First-principles data

LiO4SbZn [I-4, no. 82]
functional: GGA-PBEsol
ΔH_f: -1.46 eV atom⁻¹

Ti2N [R-3m]
functional: HSE
remark: doubtful: it includes the strain energy of another functional's geometry
ΔH_f: -1.35 eV atom⁻¹
observed: Ti2N (P42/mnm): formation enthalpy = -397.4 kJ/mol (handbook value quoted as experimental)

Cs2F6InRb [R-3, no. 148]
functional: vdW-DF
ΔH_f: -3.13 eV atom⁻¹

N5VW4 [P-6m2, no. 187]
functional: GGA-PBEsol
ΔH_f: -0.53 eV atom⁻¹

AlCuNbPt [F-43m, no. 216]
functional: MS2
remark: doubtful: it includes the strain energy of another functional's geometry
ΔH_f: -0.45 eV atom⁻¹

disodium cyanamide (Na2CN2) [C2/m, no. 12]
functional: r²SCAN
ΔH_f: -0.64 eV atom⁻¹

Hf2S4SnTe2 [Cm, no. 8]
functional: DFT-LDA
remark: doubtful: it includes the strain energy of another functional's geometry
ΔH_f: -1.00 eV atom⁻¹

AgCuZr4 [P4/mmm, no. 123]
functional: r²SCAN
ΔH_f: -0.12 eV atom⁻¹